{"compound": "fluorite TiO2", "space_group": "Fm-3m", "system": "under 6 GPa pressure", "method": "GFN1-xTB (tight binding)", "volume per atom [Å³/atom]": 8.7, "experimental value": "TiO2 (P42/mnm) at ambient pressure: volume 10.38 Å³/atom (diffraction)"}
{"compound": "Au-Cu-Sn compound AuCuSn8", "space_group": "C222", "system": "uniaxial [100] strain of +2%", "method": "GGA-PBEsol", "longest center-to-vertex distance in the Au coordination polyhedron [Å]": 2.916, "mean strain normal to the load axis [%]": -0.685}
{"compound": "α-cristobalite SiO2", "space_group": "P43212", "system": "-2% uniaxial strain along [110]", "method": "PET-OMat-S (machine-learned potential)", "volume per atom [Å³/atom]": 15.0, "experimental value": "unstrained SiO2 (P41212): volume 14.27 Å³/atom (diffraction)"}
{"compound": "Ge3C", "space_group": "P3m1", "method": "PW91", "volume per atom [Å³/atom]": 19.4}